Computed values

DFT (PBEsol) gives hexagonal N2 Nb1 Ta1 in P-6m2, No. 187 ((0001) biaxial strain, ε = +1.5%) a strain component in the direction normal to (0001) of -0.810 %.

PBE+D3(BJ) gives trigonal S1 Se3 Ta1 W1 in P3m1, No. 156 ([11-20] axis strained uniaxially by -3%) an average Poisson strain of 0.525 %.

CHGNet 0.3.0 (machine-learned potential) predicts that tetragonal Cu1 La1 Mo2 O6 in P4/mmm, No. 123 (remark: doubtful: the cell is unstable against strain in DFT) has a bulk modulus B0 of 158 GPa.

GFN1-xTB (tight binding) gives Ga1 P1 a shear modulus (VRH average) of 39.73 GPa, a polycrystalline Young's modulus (Hill) of 99.87 GPa, an elastic stiffness constant C11 of 105.5 GPa, an elastic stiffness constant C12 of 49.95 GPa, an elastic stiffness constant C44 of 50.54 GPa and a Hill-averaged Poisson ratio of 0.257. As measured, Ga1 P1 (F-43m) has a shear modulus of 56.5 GPa, a Young's modulus of 140 GPa, a C11 of 140.5 GPa (zinc blende, 300 K), a C12 of 63.98 GPa (single crystal, 300 K), a C44 of 70.47 GPa (single crystal, 300 K) and a Poisson's ratio of 0.307 (zincblende).

DFT (PBEsol) predicts that orthorhombic Al1 Sb1 in Cmcm, No. 63 ([010] axis strained uniaxially by -3%) has a volume per atom of 22.6 Å³/atom. In experiments on unstrained Al1 Sb1 (F-43m), the volume is 28.86 Å³/atom (diffraction).

MACE-MPA-0+D3(BJ) (machine-learned potential) predicts that monoclinic C8 Si7 Sn1 in Cm, No. 8 (+1% biaxial strain in (001), no Poisson relaxation) has an E(ε) − E(0) of 3.664 meV atom⁻¹ and a mean in-plane stress σ∥ (positive = tensile) of 5.232 GPa.

DFT (PBEsol) predicts that Fe3PtPd in P4mm has a volume per atom of 12.9 Å³/atom.

DFT (PBE) gives orthorhombic Ga1 In1 P1 Sb1 in Pmm2, No. 25 ((001) biaxial strain, ε = -1%) an E(ε) − E(0) of 1.506 meV atom⁻¹ and a mean in-plane stress σ∥ (positive = tensile) of -0.831 GPa.

AM05 predicts that hexagonal Fe7 Sn4 in P-6m2, No. 187 has a near-Fermi-level density of states (DOS, window half-width ≈ 0.4 eV) of 0.945 states/eV per atom, a spin polarization around the Fermi energy of -52.24 % and a highest spin magnetic moment among all atomic sites of 2.499 μB.

DFT (PBE) predicts that tetragonal Ag9 In1 Sb1 Sn1 in P4mm, No. 99 has a unit cell dimension a of 4.237 Å, a c-axis length of 12.98 Å, a density of 9.450 g cm⁻³, a mean nearest-neighbor separation of 2.995 Å, a shortest Ag–neighbor distance in the first coordination shell of 2.993 Å and a longest Ag bond length in the first coordination shell of 3.071 Å.

SevenNet-l3i5 (machine-learned potential) predicts that tetragonal Cd4 O4 P1 Y1 in P4/mmm, No. 123 has a lowest zone-centre optic mode frequency (negative when imaginary) of 51.77 cm⁻¹.

DFT (PBEsol) predicts that tetragonal Cu2 La1 Si2 in I4/mmm, No. 139 ([110] axis strained uniaxially by +4.5%) has a calculated band-gap energy of 0.00 eV. As measured, unstrained Cu2 La1 Si2 (ThCr2Si2 type, I4/mmm) has a band gap of 0 eV (a metal, no gap).

DFT (PBEsol) gives a freestanding sheet of Se8 Sn3 Ta1 (remark: doubtful) a near-Fermi-level density of states (DOS, window half-width ≈ 0.2 eV) of 0.240 states/eV per atom.

DFT (PBE) predicts that orthorhombic H4 Li3 Na1 in Pmmm, No. 47 has a bulk modulus B0 of 32 GPa.

PW91 gives tetragonal Al3 Au1 Gd1 in I4mm, No. 107 (remark: doubtful) a near-Fermi-level density of states (DOS, window half-width ≈ 0.2 eV) of 0.299 states/eV per atom and a spin polarization around the Fermi energy of -21.72 %.

DFT (PBE) gives rhombohedral Cd2 O5 Zn3 in R3m, No. 160 ((10-10) biaxial strain, ε = -1.5%) an E(ε) − E(0) of 3.147 meV atom⁻¹ and a mean in-plane stress σ∥ (positive = tensile) of -2.262 GPa.

PBE+D3 gives rhombohedral As1 Bi1 Lu2 in R-3m, No. 166 a lowest zone-centre optic mode frequency (negative when imaginary) of 78.40 cm⁻¹.

DFT (r2SCAN) predicts that cubic Ag1 F6 Mn1 Rb2 in Fm-3m, No. 225 has a highest spin magnetic moment among all atomic sites of 4.030 μB.

DFT (PBE) predicts that BaPbH6 in R-3m (at 8 GPa) (remark: doubtful) has a near-Fermi-level density of states (DOS, window half-width ≈ 0.2 eV) of 0.015 states/eV per atom.

DFT (PBEsol) gives hexagonal La2 O3 in P6/mmm, No. 191 (initial symmetry P-62m) (remark: without LO-TO splitting) a highest-frequency Γ mode without LO–TO splitting of 567 cm⁻¹. Measurements on La2 O3 (P-3m1) find a highest zone-centre phonon of 408 cm⁻¹ (single crystal, Raman spectroscopy).

DFT (PBE) gives 1T-SnSe2 in P-3m1 (+0.75% uniaxial strain along [11-20]) a calculated band-gap energy of 0.28 eV. When unstrained SnSe2 (P-3m1) is measured, the band gap is 1.02 eV.

RPBE gives CsCl-type ZrRu an E_form of -0.65 eV per atom. In the lab, it shows a formation enthalpy of -150 kJ/mol (calorimetry).

GFN1-xTB (tight binding) gives orthorhombic Mo1 S5 Ti1 in Pmn2₁, No. 31 (at 4 gigapascals) a volume per atom of 19.4 Å³/atom.

DFT (r2SCAN) predicts that trigonal Ga3 In1 Se4 in P3m1, No. 156 has an electron effective mass m* of 0.13 m₀.